Crystal & Symmetry & Case & Method & Remark & Result & expt. \\
\hline
Li2La2GaSi2 & No. 36 & - & PET-OMat-S (machine-learned potential) & - & cell volume per atom 21.7 A^3/atom & - \\
Ba2HoVTe5 & Cmc21 & - & GGA-PBE & - & ΔE_f -1.46 eV atom⁻¹ & - \\
cadmium chloride & No. 166 & [1-100]–[0001] shear strain: +4.5% & PBEsol+D3(BJ) & - & E(ε) − E(0) 1.141 meV atom⁻¹; shear stress τ 0.320 GPa & - \\
Sr2VTaO6 & No. 123 & - & PET-OMat-S (machine-learned potential) & without LO-TO splitting & highest-frequency Γ mode without LO–TO splitting 792 cm⁻¹ & - \\
ScNbN2Cl2 & No. 187 & - & GGA-PBEsol & - & mass density 3.921 g/cm^3; mean nearest-neighbour distance 2.131 Å; lattice constant a 3.365 Å; lattice constant c 10.23 Å; average distance from the Cl site to its 3 nearest neighbors 2.532 Å & - \\
MgPb3O4 & No. 107 & under biaxial strain of +2.25% in the (001) plane & LDA & - & E(ε) − E(0) 7.943 meV atom⁻¹; average of the two in-plane principal stresses (tension taken as positive) 3.060 GPa & - \\
Cd & Fm-3m & - & LDA & - & cell volume per atom 19.8 A^3/atom & Cd (P63/mmc): volume 21.59 Å³/atom (diffraction) \\
Sc2InAlO6 & No. 187 & - & SevenNet-l3i5 (machine-learned potential) & - & polycrystalline shear modulus in the Voigt-Reuss-Hill approximation 64.08 GPa; E_VRH 170.6 GPa; elastic constant C11 259.8 GPa; elastic constant C12 162.5 GPa; elastic constant C13 112.3 GPa; elastic constant C33 233.5 GPa & - \\
TaNbMo2C2 & No. 156 & P3m1 configuration, 40% heteroatomic pairs & LDA & - & cell volume per atom 12.8 A^3/atom & - \\
Cu4ClI3 & No. 8 & [001]–[010] shear strain: +1.8% & GFN1-xTB (tight binding) & - & CBM effective mass 0.23 m0 & - \\
Ni4SiGe3 & No. 6 & [001]–[100] shear strain: +1.2% & PET-OMat-S (machine-learned potential) & - & E(ε) − E(0) 0.598 meV atom⁻¹; shear stress τ 1.219 GPa & - \\
TiSiC2 & R3m & +0.8% uniaxial strain along [0001] & GGA-PBEsol & - & average transverse strain -0.172 % & - \\